First-principles data

LiHgI3 (Cmc21, #36) by HSE06+D3 -> magnetic moment per atom 0.00 Bohr magnetons per atom
Cu2ZnGeTeS3 (P1), carriers: electrons by HSE06 with spin-orbit coupling where it matters, at 300 K -> density of states effective mass for electrons m_de with the HSE06 hybrid functional 0.33 mₑ
Ag3Te2 (P-421m, #113) by r2SCAN+rVV10 -> modulus of rigidity 10 GPa, Young's modulus 27 GPa
chalcopyrite-type BeSiP2 by HSE06 with spin-orbit coupling, on the junction's k-mesh -> calculated bandgap of the junction crystal including SOC 1.83 eV
Zr2Si (I4/mcm, #140) by linear response in r2SCAN -> EPC constant λ (r2SCAN, SOC-corrected where applicable) 0.23
Ba3Sc4O9 (R-3m, #166) by an optimally tuned hybrid (PBE-based, with a spin-orbit correction) -> calculated E_g^dir − E_g (optimally tuned hybrid) 0.29 eV
LaZrSbO6 (P312, #149) by r2SCAN -> ρ 5.69 g/cm^3, E_compound − E_competing phases 50 meV per atom, cohesive energy (E_coh) 6.16 eV atom⁻¹
ZnS (R3m, #160) by B3LYP (remark: without LO-TO splitting) -> highest phonon wavenumber at q = 0 (without LO–TO splitting) 330 cm^-1 [measured: ZnS (F-43m): highest zone-centre phonon = 276.9 cm⁻¹ (inelastic neutron scattering at room temperature)]